Calculated properties

Within r2SCAN meta-GGA, intermetallic PtCu₂ (space group C2/m) (at 16 GPa) is found to have a density of states N(E) averaged over approximately EF ± 0.2 eV of 0.377 states/eV per atom. Within HSE06 hybrid DFT, lanthanum scandate (space group P2/c) (at the lattice parameters of LaLuO₃) is found to have a me* of 1.29 m₀. OsSe₂Br₁₂ (space group C2/m) was studied in HSE12s, where its magnetization M equals 0.1 μB per atom. Mg₂Ge₅ZnO₈ (space group P4mm) was studied in r2SCAN+rVV10 (remark: doubtful: it includes the strain energy of another functional's geometry), where its formation energy equals -1.5 eV/atom. HP-clinoenstatite magnesium metasilicate was studied in r2SCAN meta-GGA, where its V/N equals 10 Å^3/atom. Experiment gives MgSiO3 (Pbca) a volume of 10.41 Å³/atom (diffraction). Ti₂CrIr₂CuGa₂ (space group P4̄m2) (uniaxial strain ∥ [100]: +1.5%) was studied in MS-PBEl, where its density of states N(E) averaged over approximately EF ± 0.2 eV equals 0.419 states/eV per atom, its spin polarisation near the Fermi level equals -26.45 % and its largest atomic spin magnetic moment equals 1.859 Bohr magnetons. Within MACE-MPA-0 (machine-learned potential), intermetallic MnPd₆Au₂ (space group C2/m) is found to have a lowest zone-center optical phonon frequency (negative if imaginary) of 60.86 cm^-1. Within DFT-LDA, ScMnAsO (space group P4/nmm) (spins parallel) (remark: doubtful) is found to have a magnetization M of 0.3 μB per atom. the hafnium ruthenium germanide Hf₂RuGe₂ (space group P4/mbm) was studied in r2SCAN meta-GGA, where its V/N equals 17 Å^3/atom. the lead tin selenide PbSn₅Se₆ (space group C2/m) was studied in TM, where its formation energy equals -0.5 eV/atom. Ca2Ni3Ga (space group R-3m) was studied in SevenNet-l3i5 (machine-learned potential), where its bulk modulus K equals 87 GPa. Within DFT-LDA, C₄H₁₀N₂O₄ (space group Pccn) ((010)-plane biaxial strain: +1%) is found to have a calculated band-gap energy of 5.1 eV.